Relaxed structures from a DFT study of cubic SrTiO3 (Pm-3m) with Hf on 12.5% of the Ti sites (2.1×10²¹ cm⁻³); periodic array of neutral dopants, at the undoped r2SCAN lattice

They can include metastable forms, forms that only their symmetry keeps from distorting, and reference structures, such as a clean host or a free molecule. Many lattices were held, and may come from another functional.

A doped cell (HfSr8Ti7O24), relaxed in r2SCAN on the undoped crystal's lattice:
{"group": "Pm-3m", "cell": {"a": 7.813}, "sites": [["Hf", "1a", 0, 0, 0], ["O", "6e", 0, 0, 0.2573], ["O", "6f", 0.2507, 0.5, 0.5], ["O", "12h", 0, 0.251, 0.5], ["Sr", "8g", 0.2527, 0.2527, 0.2527], ["Ti", "1b", 0.5, 0.5, 0.5], ["Ti", "3c", 0, 0.5, 0.5], ["Ti", "3d", 0, 0, 0.5]]}
